{"compound": "MoMg2O5", "space_group": "Cmcm, no. 63", "system": "external pressure of 10 GPa", "method": "GLLB-SC", "mean electron mass [m_e]": 1.54}
{"compound": "CdCs2Si", "space_group": "Cmcm, no. 63", "method": "DFT (r2SCAN)", "mean electron mass [m_e]": 0.36}
{"compound": "Zr2HfS3Se3", "space_group": "Cm, no. 8", "system": "(001) biaxial strain, ε = +0.8%", "method": "rev-vdW-DF2", "remark": "doubtful", "mean electron mass [m_e]": 0.59}
{"compound": "C12Cl8AuN5O3", "space_group": "C2, no. 5", "method": "mTASK", "remark": "doubtful", "mean electron mass [m_e]": 6.06}
{"compound": "β-quartz-type AlPO4", "system": "(0001) biaxial strain, ε = +2%", "method": "DFT (PBEsol)", "mean electron mass [m_e]": 0.54}
{"compound": "Sc2S2Te", "space_group": "Immm", "system": "+3% biaxial strain in the (001) plane", "method": "DFT (PBEsol)", "mean electron mass [m_e]": 0.51}
{"compound": "AgC2N3", "space_group": "Pnma, no. 62", "method": "DFT (r2SCAN)", "remark": "doubtful", "mean electron mass [m_e]": 0.72}
{"compound": "PbCaSn2O6", "space_group": "P4/mmm", "method": "SCAN+rVV10", "mean electron mass [m_e]": 0.27}
{"compound": "Pb2MgZnS4", "space_group": "Pm", "method": "DFT-LDA", "mean electron mass [m_e]": 0.60}
{"compound": "ScPS4", "space_group": "P-1", "system": "-1.5% biaxial strain in the (001) plane", "method": "DFT-LDA", "mean electron mass [m_e]": 0.97}
{"compound": "C6H9N3S2", "space_group": "P21", "system": "+2.4% biaxial strain in the (001) plane, other dimensions held", "method": "DFT-LDA", "mean electron mass [m_e]": 2.76}
{"compound": "stibnite-type Bi2S3", "system": "(100) biaxial strain, ε = +1.5%", "method": "DFT-LDA", "mean electron mass [m_e]": 0.40, "measured": "Bi2S3 (Pnma): electron mass 0.76 m_e (polycrystal, 3.4e+19 carriers per cm³, 295 K)"}
{"compound": "Li2CsCl3", "space_group": "P-4m2, no. 115", "method": "r2SCAN-L", "mean electron mass [m_e]": 0.72}
{"compound": "RaSiCl6", "space_group": "R-3, no. 148", "method": "DFT (PBEsol)", "mean electron mass [m_e]": 0.62}
{"compound": "InAlS2", "space_group": "R3m, no. 160", "method": "HLE17", "mean electron mass [m_e]": 0.33}
{"compound": "Hg3Mg2SeSTe3", "space_group": "C2221, no. 20", "system": "fixed Mg2Cd3SeSTe3 cell", "method": "DFT (r2SCAN)", "mean electron mass [m_e]": 0.09}
{"compound": "Al3In2As3Sb2", "space_group": "Imm2, no. 44", "system": "(001) biaxial strain, ε = +1%", "method": "DFT (r2SCAN)", "mean electron mass [m_e]": 0.08}
{"compound": "Al4CdSb4Se", "space_group": "R3m, no. 160", "system": "+2.4% strain along the [11-20] axis, no transverse cell relaxation", "method": "DFT (PBEsol)", "mean electron mass [m_e]": 0.09}
{"compound": "Bi4PtNi3Ti3", "space_group": "Cm, no. 8", "method": "DFT (PBEsol)", "remark": "doubtful: the gap is so narrow that the bands may be inverted", "mean electron mass [m_e]": 0.57}
{"compound": "Rb4ZnCdGeSn", "space_group": "Cm, no. 8", "method": "mBJ", "mean electron mass [m_e]": 0.80}
{"compound": "SOI2", "space_group": "P21/m, no. 11", "method": "DFT-LDA", "mean electron mass [m_e]": 0.58}
{"compound": "CsScSe2O8", "space_group": "P-3m1, no. 164", "method": "vdW-DF-cx", "mean electron mass [m_e]": 0.62}
{"compound": "C2H3N", "space_group": "P21/c, no. 14", "method": "rVV10", "mean electron mass [m_e]": 2.15}
{"compound": "CuNaRbP", "space_group": "P21/m, no. 11", "method": "DFT (r2SCAN)", "mean electron mass [m_e]": 0.27}
{"compound": "Mg6Ca3Sb2PAs3", "space_group": "P31m, no. 157", "method": "sX-LDA", "mean electron mass [m_e]": 0.33}
{"compound": "δ-VPO5", "method": "hybrid DFT (HSE06)", "mean electron mass [m_e]": 2.77}
{"compound": "Ga2SeTe2", "space_group": "Imm2", "system": "+0.75% uniaxial strain along [100]", "method": "DFT (r2SCAN)", "remark": "doubtful", "mean electron mass [m_e]": 0.16}
{"compound": "MgB2GeO6", "space_group": "R-3, no. 148", "method": "TPSS", "remark": "doubtful", "mean electron mass [m_e]": 1.07}
{"compound": "RbNbP2O8", "space_group": "C2/m", "method": "DFT (PBEsol)", "remark": "doubtful", "mean electron mass [m_e]": 1.17}
{"compound": "α-Zn3P2", "space_group": "P42/nmc", "method": "DFT (r2SCAN)", "mean electron mass [m_e]": 0.18}
{"compound": "C4Br4S3", "space_group": "P-1, no. 2", "system": "external pressure of 2 GPa", "method": "rVV10", "mean electron mass [m_e]": 1.33}
{"compound": "Au3Cu3P2S8", "space_group": "P1", "system": "on the lattice of Ag3Cu3P2S8", "method": "DFT (r2SCAN)", "mean electron mass [m_e]": 0.35}